Calculated properties

Crystal & Space group & System & Functional & Remark & Result & experiment \\
\hline
TaW2MoS8 & Pmm2 & - & PBE+D3(BJ) & - & unit cell dimension a 3.192 Å; lattice parameter b 11.98 Å; cell length c 5.534 Å; volumetric mass density 7.067 g/cc; mean nearest-neighbour distance 2.413 Å; shortest W–neighbor distance in the first coordination shell 2.406 Å & - \\
BiTaC2 & P3m1 & on the lattice of BiVC2 & DFT-LDA & - & density of states N(E) averaged over approximately EF ± 0.2 eV 0.359 states/eV per atom & - \\
CdBe3F8 & C2/m & - & PET-MAD-S 1.6 (machine-learned potential) & - & E_form -2.98 eV/atom & - \\
TiVSi4 & Amm2 & +3.6% (001) biaxial strain, out-of-plane dimension fixed & PET-MAD-S 1.6 (machine-learned potential) & - & elastic strain energy 39.89 meV/atom; direction-averaged in-plane stress σip (positive for tension) 12.22 GPa & - \\
Ge2Si3C3Sn2 & P3m1 & - & vdW-DF-C09 & - & density of states N(E) averaged over approximately EF ± 0.2 eV 0.213 states/eV per atom & - \\
SnSi3O8 & P3 & - & RPBE & doubtful & orientationally averaged effective hole mass (harmonic average) 2.286 m_e & - \\
galena (PbS) & Fm-3m & - & r2SCAN meta-GGA & - & volume 26.6 Å3/atom & volume = 25.98 Å³/atom (200 K, diffraction) \\
NaFeHfO4 & Pmc2_1 & - & PBE+U & - & total magnetic moment per atom 0.00 Bohr magnetons per atom & - \\
zinc germanium dinitride (ZnGeN2) & P2_1/c & - & DFT (PBEsol) & - & total energy with respect to the Ima2 structure -384.0 meV/atom & - \\
Ba4Fe2O7 & P2_1/c & - & r2SCAN meta-GGA & - & highest spin moment of any atom 3.890 μ_B & - \\
Ge6S3Se2Te & P2/m & - & DFT (PBEsol) & - & volumetric mass density 5.372 g/cc; mean nearest-neighbour distance 2.734 Å; unit cell dimension a 6.759 Å; lattice parameter b 3.906 Å; cell length c 9.573 Å; β (conventional cell) 90.11 ° & - \\
YTeI & - & two-dimensional crystal & DFT (PBEsol) & doubtful & ionization potential 6.18 eV & - \\
TaNbAsP & Pmm2 & +0.75% (001) biaxial strain & MACE-MPA-0 (machine-learned potential) & - & elastic strain energy 2.213 meV/atom; direction-averaged in-plane stress σip (positive for tension) 2.823 GPa & - \\
CaF2-type cobalt disilicide & - & uniaxial strain ε = -1.2% along [111] & DFT (PBEsol) & - & lowest q = 0 optical phonon frequency ν_opt (minus sign if imaginary) 342.9 cm^-1 & - \\
Ni4SiGeO8 & F-43m & -4.5% (001) biaxial strain & DFT (PBE) & - & volumetric mass density 5.815 g/cc; mean nearest-neighbour distance 1.796 Å; shortest O–neighbor distance in the first coordination shell 1.658 Å; maximum first-shell bond length around oxygen 1.783 Å; strain perpendicular to the (001) plane 4.393 % & - \\
zinc-blende CdTe & F-43m & - & r2SCAN meta-GGA & - & orientationally averaged effective hole mass (harmonic average) 0.206 m_e & hole mass = 0.66 m_e (zincblende, 77 K) \\
Li2AuNbO4 & P-6m2 & - & DFT (PBEsol) & - & volume 13.4 Å3/atom & - \\
PtSe2 & - & sheet, +0.75% biaxial strain in its plane & DFT (PBEsol) & - & electron affinity (EA) 4.38 eV & - \\
Ag5F3I2 & Immm & pressurized to 3 GPa & DFT-LDA & - & volume 17.3 Å3/atom & - \\
KSbSe2 & P2/c & -1.5% biaxial strain in the (100) plane & PET-MAD-S 1.6 (machine-learned potential) & - & lowest q = 0 optical phonon frequency ν_opt (minus sign if imaginary) 24.40 cm^-1 & - \\
Ti2InC & P63/mmc & at 12 GPa & PW91 & - & calculated band gap Eg 0.00 eV & Ti2InC (P63/mmc) at ambient pressure: band gap = 0 eV (a metal, no gap) \\
Pb2TeS & Fmmm & pressurized to 4 GPa & optB86b-vdW & - & calculated band gap Eg 0.00 eV & - \\
γ-InSe & R3m & at 3 GPa & PBE+D3(BJ) & - & ΔV/V0 -8.008 % & - \\
HfNbN2 & P-6m2 & +1.5% biaxial strain in the (0001) plane & DFT (PBE) & - & density of states N(E) averaged over approximately EF ± 0.2 eV 0.406 states/eV per atom; average electron speed at the Fermi level 4.268 10⁵ m/s; elastic strain energy 9.433 meV/atom; direction-averaged in-plane stress σip (positive for tension) 8.718 GPa & - \\